Within r2SCAN+D3(BJ), the (010) surface of BaSe2 [C2/c] (4.8 Å film) is found to have an EA of 3.84 eV.
Within PW91, the Al2PAs(110) surface [Pmn21] (thickness t = 10.2 Å) is found to have an EA of 3.82 eV.
A sheet of α-GeSe [Pnma] (4 layers) was studied in DFT (LDA), where its EA equals 3.99 eV. Experimentally, GeSe (Pnma) has an electron affinity of 4.27 eV (ionisation energy less the band gap).
the Si(001) surface (hydrogen-terminated film, 8.2 Å thick) was studied in vdW-DF-cx, where its EA equals 3.72 eV.
Within rev-vdW-DF2, the (100) surface of SnSi2Ge3 [Pmn21] (6.2 Å film, hydrogen-capped) is found to have an EA of 3.46 eV.
the CsKS(110) surface [F-43m] (thickness t = 13.7 Å) was studied in DFT (PBEsol), where its EA equals 1.49 eV.
A nanosheet of Sn2ZrPtTe2S2Se4 was studied in optB88-vdW (remark: doubtful), where its EA equals 4.97 eV.
Within DFT (PBE), the In4AlPAs4(11-20) surface [R3m] (thickness t = 6.4 Å) is found to have an EA of 4.49 eV.
Within PBE+D3(BJ), a nanosheet of HfSn3Se8 [P2/m] (1-layer) is found to have an EA of 5.75 eV.
Within r2SCAN+D4, a nanosheet of AgNO2 [Imm2] (1-layer) is found to have an EA of 5.11 eV.
Within DFT (LDA), the Hg2ZnSeTe2(100) surface [Imm2] (thickness t = 8.8 Å) is found to have an EA of 4.42 eV.
The (010) surface of Pb2ZrTiO6 [Amm2] (8.0 Å film) was studied in DFT (PBEsol), where its EA equals 2.75 eV.
the HgSnCO(11-20) surface [R3m] (thickness t = 3.6 Å) was studied in r2SCANh, where its EA equals 4.18 eV.
Within PBE+D3(BJ), a sheet of InGaSeTe [R3m] (4 layers) (remark: doubtful) is found to have an EA of 5.15 eV.
the ZrHfO4(100) surface [I-4m2] (thickness t = 6.0 Å) was studied in DFT (PBE), where its EA equals 2.81 eV.
Within HSE06@PBE, a (0001)-oriented slab of Ga2O3 (≈9 Å thick, Ga → Y substitution at the outermost Ga sites) is found to have an EA of 0.98 eV.
Within r2SCAN+D3(BJ), a sheet of YCl3 [C2/m] (2 layers) is found to have an EA of 3.27 eV.
Within DFT (PBEsol), a sheet of MoSeTe [R3m] (1 layer) (remark: doubtful) is found to have an EA of 4.18 eV.
The (10-10) surface of SnGe [P63mc] (11.1 Å film, hydrogen-capped) was studied in DFT (LDA), where its EA equals 3.97 eV.
Within hybrid DFT (HSE06), the YScO3(010) surface [P21/m] (thickness t = 7.5 Å) is found to have an EA of 1.21 eV.
Within DFT (r2SCAN), a sheet of 3R-WS2 [R3m] (2 layers) (remark: doubtful) is found to have an EA of 3.96 eV.
A sheet of PbO [Pmn21] (4 layers) was studied in r2SCAN+D3(BJ), where its EA equals 2.59 eV.
A nanosheet of InTeI [P21/c] (2 ML) was studied in r2SCAN+D3(BJ), where its EA equals 4.15 eV.
the GaAl4Sb5(010) surface [Imm2] (thickness t = 10.9 Å) was studied in revTPSS, where its EA equals 4.24 eV.